AlB<sub>3</sub>GaN<sub>5</sub> (space group R3m) | PBEsol | polycrystalline transverse sound velocity: 6.241 km s⁻¹ | Θ<sub>D</sub> (elastic): 1039 K
HfSnO4 (space group Cmmm) | r2SCAN | mean atomic volume: 12.3 Å³/atom
Ag<sub>2</sub>Cl<sub>4</sub>CsTl (space group P2/m) | r2SCAN+D4 | mean atomic volume: 27.5 Å³/atom
ordered In<sub>0.5</sub>Ga<sub>0.5</sub>Sb (space group Pmm2) | PET-OMAD-S (machine-learned potential) (remark: without LO-TO splitting) | highest-frequency Γ mode without LO–TO splitting: 154 1/cm
Pb<sub>5</sub>Rh<sub>4</sub>Sn<sub>3</sub> (space group P-43m), uniaxially strained by +2.4% along [110], zero transverse strain | r2SCAN+rVV10+SOC | strain energy: 4.401 meV atom⁻¹ | σ (uniaxial, tension positive): 2.674 GPa
AlO<sub>3</sub>Si (space group P-31m) | MS-PBEl | electron effective mass: 1.11 m_e
Au<sub>8</sub>NbV (space group Cmmm) | HSE06 | total magnetic moment per atom: 0.12 Bohr magnetons per atom
CaMg<sub>3</sub> (space group Pm-3m) | HSE06 | lowest Γ-point phonon frequency excluding acoustic modes (imaginary reported as negative): 136.0 1/cm
Ru2CoAl3 (space group Cmmm) | SevenNet-l3i5 (machine-learned potential) (remark: without LO-TO splitting) | highest-frequency Γ mode without LO–TO splitting: 356 1/cm
Ga<sub>3</sub>Pd<sub>2</sub>Sr (space group P6/mmm) | PBEsol | bulk resistivity × MFP, c direction: 12.20 10⁻¹⁶ Ω m² | polycrystalline Poisson's ratio ν (Hill average): 0.310 | polycrystalline longitudinal sound velocity: 4.420 km s⁻¹ | polycrystalline transverse sound velocity: 2.319 km s⁻¹ | Θ<sub>D</sub> (elastic): 293.3 K
As<sub>2</sub>CuGa<sub>3</sub>Se<sub>2</sub> (space group P-4m2), at 1.5 GPa | PBEsol | lowest Γ-point phonon frequency excluding acoustic modes (imaginary reported as negative): 53.24 1/cm
ISbZn (space group Cmcm) | r2SCAN+D3(BJ) | unit-cell parameter a: 4.598 Å | unit-cell edge length b: 21.15 Å | lattice parameter c: 4.169 Å | ρ: 5.144 g/cm^3 | mean nearest-neighbour distance: 2.631 Å
antiperovskite AlCTi<sub>3</sub> | PBEsol | density of states within about 0.4 eV of the Fermi energy: 0.666 states/eV per atom | arithmetic mean of the Voigt and Reuss shear moduli: 108.5 GPa | Young's modulus E in the Hill approximation: 266.4 GPa | elastic modulus C<sub>11</sub>: 346.9 GPa | elastic modulus C<sub>12</sub>: 70.60 GPa | elastic modulus C<sub>44</sub>: 92.31 GPa [measured: shear modulus = 83.4 GPa (powder), Young's modulus = 208.9 GPa (powder)]
Cu<sub>2</sub>HfSc<sub>2</sub> (space group P-3m1) | SCAN | density of states within about 0.2 eV of the Fermi energy: 0.914 states/eV per atom
W3Nb2MoRu3Ni3 (space group P-1) | HSE06 | computed electronic band gap: 0.00 eV
F<sub>5</sub>SrTi (space group C2/c) | r2SCAN | minimum first-shell distance around Sr: 2.409 Å | longest Sr–neighbour distance in the first coordination sphere: 2.573 Å